DFT results

r²SCAN+U run on monoclinic Fe2TiO4 [C2/m, No. 12] finished: volume = 11.8 Å³/atom; vs observed: Fe2TiO4 (Fd-3m): volume = 11.14 Å³/atom (diffraction)
HSEsol run on tetragonal Mg2SiSe4 [I-42m, No. 121] finished: volume = 26.4 Å³/atom